With HSE06, we obtain for the Nb_V defect in Ag2 Ba1 Mg1 O8 V2 in P3̄, trigonal (1 in every 6 substituted) a computed widest gap near the Fermi level of 4.266 eV and a computed gap between filled and empty levels of 4.266 eV. Calculations on the Co_Mg defect (6-fold site) in magnesium orthosilicate in Cmc2₁, orthorhombic (Co doping level: 12.5%) with SOGGA11 (remark: doubtful) yield a computed widest gap near the Fermi level of 1.348 eV. In experiments on undoped Mg2SiO4 (forsterite, Pnma), the band gap is 8.4 eV (single crystal). Calculations on Mn1 Se4 Ti1 V1 in P1, triclinic with HISS yield a computed widest gap near the Fermi level of 1.284 eV, a computed gap between filled and empty levels of 1.284 eV and a largest spin moment on one atom of 4.589 μB. With HSE06, we obtain for a neutral Sn-on-Ge antisite (site 4 of 5) in Sn2Ge5Se2Te5 in Cm (42-atom cell) a computed widest gap near the Fermi level of 0.645 eV and a computed gap between filled and empty levels of 0.645 eV. Calculations on the H_O defect (6-fold site) in tetragonal STO in I4/mcm, tetragonal (1 in every 24 substituted) with HISS yield a computed widest gap near the Fermi level of 3.891 eV and a computed gap between filled and empty levels of 0.000 eV. As measured, undoped SrTiO3 (perovskite, I4/mcm) has a band gap of 3.22 eV (single crystal, 8 K, photoluminescence). With TM, we obtain for the Mo_Al defect in aluminum oxide in Pbcn, orthorhombic (Mo doping level: 6.25%) (remark: doubtful) a computed widest gap near the Fermi level of 2.896 eV. Experiment gives undoped Al2O3 (R-3c) a band gap of 9.0 eV. With optB88-vdW, we obtain for the Na_Sr defect in Ag1 Au1 O4 Sr2 in C2/m, monoclinic (1 in every 6 substituted) a computed widest gap near the Fermi level of 1.471 eV and a computed gap between filled and empty levels of 0.000 eV. Calculations on the S_O defect (site 2 of 4) in Al1 O6 Sc3 in Cmc2₁, orthorhombic (S doping level: 4.17%) with LDA yield a computed widest gap near the Fermi level of 3.704 eV and a computed gap between filled and empty levels of 3.704 eV. Calculations on the neutral P_As defect (site 4 of 4) in As4 Ga6 In1 P3 in P1, triclinic (28-site supercell) with evGW@r2SCAN yield a computed widest gap near the Fermi level of 1.540 eV and a computed gap between filled and empty levels of 1.540 eV. With r2SCAN+rVV10, we obtain for the Br_O defect (site 4 of 6) in Nb1 O5 Ta1 in P2/m, monoclinic (1 in every 20 substituted) a computed widest gap near the Fermi level of 2.518 eV and a computed gap between filled and empty levels of 0.000 eV. With PBEsol, we obtain for the neutral Ti_As defect in As2 Ba1 O8 Ti1 in P3̄, trigonal (36-site supercell) (remark: doubtful: the cell isn't fully relaxed) a computed widest gap near the Fermi level of 3.061 eV and a computed gap between filled and empty levels of 0.000 eV. With HSE06, we obtain for the Cr_Y defect in rock salt yttrium mononitride (1 in every 16 substituted) a computed widest gap near the Fermi level of 1.089 eV, a computed gap between filled and empty levels of 1.089 eV, a net spin moment of the cell of 3 μB and a largest spin moment on one atom of 2.806 μB. In experiments on undoped YN (Fm-3m), the band gap is 1.5 eV. Calculations on Cd substituting for Ga (next to 4 As) in Ga5As4Sb in I-4 (1 in 20) with HSE06 yield a computed widest gap near the Fermi level of 1.012 eV and a computed gap between filled and empty levels of 0.000 eV. With MS-B86bl, we obtain for N4 Si1 Sn1 Zn2 in Pmn2₁, orthorhombic a computed widest gap near the Fermi level of 1.303 eV and a computed gap between filled and empty levels of 1.303 eV. Calculations on the neutral V_Na defect in Na1 O6 Sr3 Ta1 in R3̄c, rhombohedral (44-site supercell) with PBEsol yield a computed widest gap near the Fermi level of 3.959 eV and a computed gap between filled and empty levels of 0.000 eV. With HSE06, we obtain for the neutral Si_Ge defect in Ge1 Si5 in P2/c, monoclinic (48-site supercell) a computed widest gap near the Fermi level of 1.104 eV and a computed gap between filled and empty levels of 1.104 eV. With r2SCAN, we obtain for the neutral V_O defect (4-fold site) in calcium titanium oxide in Imma, orthorhombic (40-site supercell) (remark: doubtful: the moment doesn't fit the electron count, so bands are partly filled on this k-mesh) a computed widest gap near the Fermi level of 2.102 eV and a computed gap between filled and empty levels of 0.000 eV. Experiment gives undoped CaTiO3 (orthorhombic perovskite, Pnma) a band gap of 3.62 eV (powder, 300 K, UV-vis diffuse reflectance). With GW (G₀W₀@r2SCAN), we obtain for Al1 As5 In4 in I4̄, tetragonal a computed widest gap near the Fermi level of 0.713 eV and a computed gap between filled and empty levels of 0.713 eV. With MS1, we obtain for As1 Cd1 P1 Sn1 in P1, triclinic a computed widest gap near the Fermi level of 0.231 eV and a computed gap between filled and empty levels of 0.231 eV. Calculations on Te substituting for Se in stannite Cu2CdSnSe4 in I-42m (1 in 16) with LDA yield a computed widest gap near the Fermi level of 0.292 eV and a computed gap between filled and empty levels of 0.000 eV. Measurements on undoped Cu2CdSnSe4 (I-42m) find a band gap of 0.9 eV. With HSE06, we obtain for the Cl_S defect in Ag2 Mg1 S4 Sn1 in P4̄2m, tetragonal (1 in every 16 substituted) a computed widest gap near the Fermi level of 0.789 eV, a computed gap between filled and empty levels of 0.789 eV, a net spin moment of the cell of 1 μB and a largest spin moment on one atom of 0.205 μB. With PBEsol, we obtain for Al substituting for Cu in CuCNS in P63mc (1 in 18) a computed widest gap near the Fermi level of 0.885 eV and a computed gap between filled and empty levels of 0.000 eV. Experimentally, undoped CuCNS (P63mc) has a band gap of 3.6 eV. Calculations on the neutral Se_S defect (site 2 of 5) in Pb5 S5 Se2 Sn2 in Cm, monoclinic (42-site supercell) with HSE06 yield a computed widest gap near the Fermi level of 0.414 eV and a computed gap between filled and empty levels of 0.414 eV. With r2SCAN+D3(BJ)-ATM, we obtain for the C_N defect (next to 2 Mg and 2 Ta) in Mg1 N4 Ta2 in Cmcm, orthorhombic (1 in every 24 substituted) a computed widest gap near the Fermi level of 0.515 eV and a computed gap between filled and empty levels of 0.515 eV. With HSE06, we obtain for the Sn_As defect in As1 In4 P3 in Pmm2, orthorhombic (1 in every 4 substituted) a computed widest gap near the Fermi level of 0.587 eV and a computed gap between filled and empty levels of 0.000 eV. With r2SCAN50, we obtain for germanium carbide in P2/m, monoclinic a computed widest gap near the Fermi level of 2.283 eV and a computed gap between filled and empty levels of 2.283 eV. Calculations on a neutral P vacancy (site 2 of 3) in In2PAs in Pmm2 (32-atom cell) with HSE06 yield a computed widest gap near the Fermi level of 0.408 eV and a computed gap between filled and empty levels of 0.000 eV. Calculations on the neutral Ta_Fe defect in langasite-type Ba₃Fe₃Si₂TaO₁₄ (46-site supercell) with HSE06 (remark: not the ground state) yield a computed widest gap near the Fermi level of 2.401 eV, a computed gap between filled and empty levels of 0.311 eV, a net spin moment of the cell of 23 μB and a largest spin moment on one atom of 4.007 μB. Calculations on a sheet of Cd1 P1 S1 Se2 with HSE06 yield a computed widest gap near the Fermi level of 2.584 eV and a computed gap between filled and empty levels of 2.584 eV. Calculations on NaMg7C12 in P1 (middle pair) with mBEEF (remark: doubtful: the cells may be in different spin or electronic states, so their differences needn't come from the stated change) yield a computed widest gap near the Fermi level of 1.918 eV. Calculations on a neutral Zr-on-V antisite in ZrVO4 in P2/c (24-atom cell) with HISS (remark: doubtful) yield a computed widest gap near the Fermi level of 3.852 eV. Calculations on a neutral B-on-Al antisite (site 1 of 2) in GaAl2B3N6 in Pm (24-atom cell) with LDA yield a computed widest gap near the Fermi level of 2.703 eV and a computed gap between filled and empty levels of 2.703 eV.